Computed values

- CdPb3S3Se (space group R3m, No. 160): SOGGA volume 31.4 Å³ per atom
- SrZrPt2Zn2 (space group P-3m1, No. 164): DFT (LDA) volume 19.5 Å³ per atom
- Cu2SiS2Te (space group Imm2, No. 44), at a pressure of 12 GPa: DFT (r2SCAN) longest distance from S to its first shell of neighbours 2.206 Å, change in volume -11.27 %
- GaAlInB2N5 (space group Cm, No. 8): hybrid DFT (HSE06) computed smallest direct gap 3.257 eV
- Cs2KLuCl6 (space group Fm-3m, No. 225): DFT (r2SCAN) computed band gap 5.97 eV
- BaSrSnS4 (space group Ama2, No. 40): HISS hole mass (harmonic mean over directions) 0.746 m_e, energy of mixing from Sr2SnS4 and Ba2SnS4 in the Ama2 structure -3.810 meV/atom
- BeCu2SnSe4 (space group I-4, No. 82): DFT (PBEsol) formation energy -0.39 eV per atom
- SrAlInSnO6 (space group R3, No. 146): SevenNet-l3i5 (machine-learned potential) shear modulus (Hill average) 59.27 GPa, Young's modulus (Hill average) 155.0 GPa, elastic constant C11 250.9 GPa, elastic constant C12 116.2 GPa, elastic constant C13 70.57 GPa, elastic constant C33 209.4 GPa
- Li2CdSiSeSTe2 (space group Cm, No. 8): DFT (PBEsol) volume 25.4 Å³ per atom
- Cu5In (space group C2/m, No. 12), (001)-plane biaxial strain: +1.5%: DFT (PBEsol) lowest optical phonon at the zone centre (negative if imaginary) 81.60 cm⁻¹
- BaCuSn (space group P4/nmm, No. 129): DFT (r2SCAN) volume 28.9 Å³ per atom
- Co5PtCu6 (space group P-62m, No. 189): hybrid DFT (HSE06) (remark: doubtful) energy of mixing from CoCu and PtCu in the P63/mmc structure -30.66 meV/atom
- KLi2P (space group R3m, No. 160): hybrid DFT (HSE06) (remark: doubtful) hole mass (harmonic mean over directions) 0.571 m_e
- CaAg2SiSe2S2 (space group C2, No. 5): HISS volume 23.0 Å³ per atom
- orthorhombic vanadium(V) oxide (space group Pmmn, No. 59), under uniaxial strain of +4.5% in the [010] direction, other dimensions fixed: MACE-MPA-0 (machine-learned potential) (remark: doubtful: it relaxed to a cell whose proportions differ from the given one's by over 8%) lowest optical phonon at the zone centre (negative if imaginary) 64.62 cm⁻¹
- HfIn2Zn (space group I-4m2, No. 119): hybrid DFT (HSE06) elastic Debye temperature 271.3 K
- Pb3Hg5S6Se2 (space group P3m1), on the lattice of Cd3Hg5S6Se2: DFT (PBEsol) computed band gap 0.00 eV
- Zr3RuCd2 (space group P4/mmm), on the lattice of Ti3RuCd2: r²SCAN+D3(BJ) density of states within about 0.2 eV of the Fermi level 0.764 states/eV per atom
- BiTeF (space group P6_3mc, No. 186): DFT (PBEsol) static dielectric constant 32.0
- Cd5SeTe4 (space group R3m): r²SCAN0 computed band gap 2.12 eV; vs lab value: Cd5SeTe4 (alloy, F-43m): band gap = 1.43 eV (photoluminescence)
- KNaCd2BiAs (space group Imm2, No. 44): DFT (PBEsol) computed band gap 0.00 eV
- Pt2B (space group P6_3/mmc, No. 194): PET-OMat-S (machine-learned potential) formation energy -0.19 eV per atom
- BiSbO3 (space group Pna21), +3% uniaxial strain along [100]: DFT (r2SCAN) lattice constant a 5.708 Å, lattice constant b 12.65 Å, lattice constant c 4.972 Å, density 7.006 g/cm³, mean distance to the nearest neighbour 2.020 Å, shortest distance from Sb to its first shell of neighbours 1.967 Å
- RuPt2CuAl2 (space group P-4m2, No. 115): PET-MAD-S 1.6 (machine-learned potential) elastic constant C44 10.30 GPa, Poisson's ratio (Hill average) 0.452, longitudinal speed of sound in a polycrystal 4.152 km/s, transverse speed of sound in a polycrystal 1.230 km/s, elastic Debye temperature 163.1 K